Calculated properties

| compound | symmetry | case | measured | functional | result |
|---|---|---|---|---|---|
| Ga₂O₃ (gallium oxide) | Pbcn | - | Ga2O3 (C2/m): electronic permittivity 3.7 (from n squared), refractive index 1.93 | DFT-PBEsol | direction-averaged optical dielectric constant 4.690; zero-frequency electronic refractive index (directional average) 2.166 |
| Li3Sc3Ag3Al2Ga | Imm2 | -0.5% biaxial strain in the (001) plane | - | r2SCAN+D3(BJ)-ATM | mean atomic volume 16.4 Å^3/atom |
| NiIn | P6/mmm | keeping the CuIn lattice | - | DFT-PBEsol | lowest optical phonon frequency at Γ (imaginary shown as negative) 74.55 cm⁻¹ |
| alpha-silicon nitride | P31c | - | optical gap 5.6 eV (powder, diffuse reflectance edge) | WC | calculated band gap Eg 4.61 eV |
| PbB₂HfS₆ | R-3 | - | - | DFT-HSE06 | E_f -0.78 eV/atom |
| InGaZnO₄ (IGZO) | R3m | (11-20) biaxial strain, ε = -2% | - | MACE-MPA-0 (machine-learned potential) | mean atomic volume 12.0 Å^3/atom |
| Cr3Si-type Ti₃Pt | - | sheared by +1.5% between the [001] and [110] axes | - | EAM (force field) | strain energy 0.159 meV/atom; shearing stress 0.198 GPa |
| LiHgBiF₆ | P3 | uniaxially strained by +1% along [0001], zero transverse strain | - | DFT-HSE06 | calculated Eg (direct) 5.479 eV |